Calculated properties

Task: estimate the DFT-PBEsol result for V₄MoGe₃ (I4/mcm) (remark: without LO-TO splitting).
Answer: highest Γ-point phonon frequency 350 cm-1

Task: estimate the PET-OMat-S (machine-learned potential) result for SrNiPdSn₂ (P4/nmm) (remark: without LO-TO splitting).
Answer: highest Γ-point phonon frequency 204 cm-1

Q: What does DFT-PBEsol give for Cd₅Cu₃ (I4mm) (remark: without LO-TO splitting)?
A: The highest Γ-point phonon frequency is 192 cm-1.

Q: What does PET-OMat-S (machine-learned potential) give for ruthenium sesquioxide (Cmcm) (remark: without LO-TO splitting)?
A: The highest Γ-point phonon frequency is 604 cm-1.

Q: What does DFT-PBEsol give for LiMg2AlSe4 (I-4) (remark: without LO-TO splitting)?
A: The highest Γ-point phonon frequency is 380 cm-1.

Q: What does rVV10 give for LaAgAuGa₂ (P4/nmm) (remark: without LO-TO splitting)?
A: The highest Γ-point phonon frequency is 204 cm-1.

Q: What does EAM (force field) give for Pd₈CuAg (P4/m) (remark: without LO-TO splitting)?
A: The highest Γ-point phonon frequency is 214 cm-1.

Task: estimate the PET-OMat-S (machine-learned potential) result for Ta₄Nb₄Mo (I4/mmm) (remark: without LO-TO splitting).
Answer: highest Γ-point phonon frequency 191 cm-1

When CH4N2S (Pnma) at ambient pressure is measured, the highest zone-centre phonon is 3377 cm⁻¹ (powder, FTIR transmission).
Q: What does HSE06+D3 give for paraelectric thiourea (CH₄N₂S) (external pressure of 3 GPa) (remark: without LO-TO splitting)?
A: The highest Γ-point phonon frequency is 3595 cm-1.

Q: What does PET-OMat-S (machine-learned potential) give for CaNiSi₂ (R3̄m) (remark: without LO-TO splitting)?
A: The highest Γ-point phonon frequency is 327 cm-1.

Task: estimate the PET-MAD-S 1.6+D3(BJ) (machine-learned potential) result for LaFAt₂ (R3m) (remark: without LO-TO splitting).
Answer: highest Γ-point phonon frequency 241 cm-1

Q: What does MACE-MPA-0 (machine-learned potential) give for PbGe3C (Imm2) (remark: without LO-TO splitting)?
A: The highest Γ-point phonon frequency is 463 cm-1.